Calculated properties

r2SCAN run on K2OsTaO6 [P6_3/mmc] finished: enthalpy of formation = -2.19 eV atom⁻¹
r2SCAN run on LaB2O4Cl [P-1] finished: enthalpy of formation = -2.96 eV atom⁻¹
r2SCAN run on CsPd3Pb5 [P6/mmm] finished: enthalpy of formation = -0.25 eV atom⁻¹
r²SCAN+rVV10 run on Ge2SiO6 [C2/m] finished: enthalpy of formation = -2.17 eV atom⁻¹
r²SCAN+rVV10 run on Rb4CuO2I2 [Ibam] finished: enthalpy of formation = -1.37 eV atom⁻¹
r²SCAN+rVV10 run on SrHf2O4F2 [Pbcn] finished: enthalpy of formation = -3.91 eV atom⁻¹
r2SCAN run on Fe4BN5 [I-4] finished: enthalpy of formation = -0.25 eV atom⁻¹
HSE06 run on BiCdO2Cl [P2_1/m] finished: enthalpy of formation = -1.22 eV atom⁻¹
r2SCAN run on Ba3AlSiH5 [R3m] finished: enthalpy of formation = -0.57 eV atom⁻¹
r²SCAN+rVV10 run on AgAuHgP2 [Cmcm] finished: enthalpy of formation = -0.09 eV atom⁻¹
r2SCAN run on OsN4F3 [Cc] finished: enthalpy of formation = -0.83 eV atom⁻¹
r2SCAN run on YNiGa3Ge [I4mm] finished: enthalpy of formation = -0.53 eV atom⁻¹
vdW-DF3-opt2 run on indium monoselenide [P2_1/c] finished: enthalpy of formation = -0.41 eV atom⁻¹ [measured: InSe (phase not stated): formation enthalpy = -28 kcal/mol (298 K)]
r²SCAN+rVV10 run on Cs2Rh3Nb3Te12 [Pm] finished: enthalpy of formation = -0.62 eV atom⁻¹
HSE06 run on RbMn2AsS [I4mm] finished: enthalpy of formation = -0.94 eV atom⁻¹
r2SCAN run on MgIrSb [F-43m] finished: enthalpy of formation = -0.45 eV atom⁻¹
PBE run on MgTaRu2 [Fm-3m] finished: enthalpy of formation = -0.33 eV atom⁻¹
r²SCAN+rVV10 run on AgHg2AlS4 [I-42m] finished: enthalpy of formation = -0.54 eV atom⁻¹
r2SCAN run on LuHf3Ti2 [P-62m] finished: enthalpy of formation = 0.07 eV atom⁻¹
r2SCAN run on PdV4S8 [I-4m2] finished: enthalpy of formation = -0.97 eV atom⁻¹
r²SCAN+rVV10 run on Y4AsP2 [R-3m] finished: enthalpy of formation = -1.56 eV atom⁻¹
PBE run on monoclinic sodium carbonate finished: enthalpy of formation = -1.73 eV atom⁻¹ [measured: formation enthalpy = -1.954 eV/atom (298 K)]
r2SCAN run on Co2Ge2Si [P-3m1] finished: enthalpy of formation = -0.06 eV atom⁻¹
r²SCAN+rVV10 run on CaSn2Cl6 [Amm2] finished: enthalpy of formation = -1.73 eV atom⁻¹
r²SCAN+rVV10 run on Rb3As7 [R3m] finished: enthalpy of formation = -0.35 eV atom⁻¹
r²SCAN+rVV10 run on K2LiVS4 [Fddd] finished: enthalpy of formation = -1.36 eV atom⁻¹
r²SCAN+rVV10 run on BaHfSe3 [R-3c] finished: enthalpy of formation = -1.89 eV atom⁻¹
PBE run on 211 MAX phase vanadium aluminum carbide finished: enthalpy of formation = -0.53 eV atom⁻¹ [measured: formation enthalpy = -0.488 eV per atom (give or take 0.037, at 298 K, from a reaction's equilibrium temperature)]
r2SCAN run on Ca3La2Ta2N6 [I4/mmm] finished: enthalpy of formation = -1.28 eV atom⁻¹
r2SCAN run on Sc4Sn3S12 [P2/m] finished: enthalpy of formation = -1.33 eV atom⁻¹
PBE run on LiTl3SiS4 [R3m] finished: enthalpy of formation = -0.60 eV atom⁻¹
r2SCAN run on CuBS2 [Pmc21] finished: enthalpy of formation = -0.40 eV atom⁻¹